Calculated properties

With SCAN, we obtain for ZrNi₂Cu₃ (P6/mmm) (remark: doubtful: the average over energy may be far from the value at the Fermi level itself, and can even change the other way) a D(E) averaged from about 0.2 eV below to about 0.2 eV above E_F of 0.524 states/eV per atom. Calculations on Pt3Rh3Al2 (Pmmm) with GGA-PBEsol yield a wavenumber of the lowest-lying optical phonon at the Brillouin zone centre (negative if imaginary) of 73.04 1/cm. Calculations on K₂SI₃Br₃ (Fmm2) with HSE06 hybrid DFT yield a theoretical band-gap energy of 1.52 eV. Calculations on Mo₄Zr (I4/m) with GGA-PBEsol yield a mean atomic volume of 16.3 Å3/atom. With TASK, we obtain for C₁₁H₁₂FAtN₄O₃ (P1) a CBM effective mass of 2.56 mₑ. With GGA-PBEsol, we obtain for GeMoF6 (R-3) a wavenumber of the lowest-lying optical phonon at the Brillouin zone centre (negative if imaginary) of 72.72 1/cm. Calculations on V₄Pd₅Pt₃ (C2) (+1.5% isotropic strain within the (001) plane) with DFT-LDA yield a D(E) averaged from about 0.4 eV below to about 0.4 eV above E_F of 0.835 states/eV per atom. With r2SCAN meta-GGA, we obtain for In₂Cu₃SnSb₃ (Cm) (uniaxial strain ε = +3% along [010]) (remark: doubtful: the k-mesh, or the interpolation on it, may be too coarse) an energy relative to the unstrained structure of 1.102 meV per atom and a uniaxial normal stress (compression negative) of 0.470 GPa. With PET-MAD-S 1.6 (machine-learned potential), we obtain for ordered RbKZnSi₀.₅Ge₀.₅ (Cm) (Cm ordering, 50% unlike pairs) a mean atomic volume of 32.7 Å3/atom. With GGA-PBEsol, we obtain for V4AlB5 (Amm2) a D(E) averaged from about 0.2 eV below to about 0.2 eV above E_F of 0.469 states/eV per atom. With MACE-MPA-0 (machine-learned potential), we obtain for magnesium sulfide (MgS) (P6₃mc) a mean atomic volume of 23.2 Å3/atom. In the lab, MgS (Fm-3m) shows a volume of 17.61 Å³/atom (diffraction). With GGA-PBEsol, we obtain for CrPt₃ (P6₃/mmc) (up-up-down-down antiferromagnetic order) an average nearest-neighbor distance of 2.707 Å. With r2SCAN meta-GGA, we obtain for ordered ZnSe₀.₁₂₅Te₀.₈₇₅ (Pmm2) ([100]–[001] shear strain: +3.6%) an average nearest-neighbor distance of 2.592 Å, a smallest first-neighbour distance of zinc of 2.493 Å and a longest Zn bond length in the first coordination shell of 2.668 Å. Calculations on trirutile zinc tantalate (+1.5% isotropic strain within the (100) plane) with r2SCAN meta-GGA yield a unit-cell edge length c of 9.347 Å, a theoretical density of 8.283 g/cm³, an average nearest-neighbor distance of 2.004 Å, a smallest first-neighbour distance of oxygen of 1.987 Å, a longest O bond length in the first coordination shell of 2.155 Å and a (100) out-of-plane strain of -1.819 %. Calculations on PbCdSeTe (P2/m) with r2SCAN meta-GGA yield a formation energy of -0.52 eV/atom. With r2SCAN+rVV10, we obtain for SrAu2GaAl (I-4m2) (on the lattice of SrPt2GaAl) a D(E) averaged from about 0.2 eV below to about 0.2 eV above E_F of 0.452 states/eV per atom.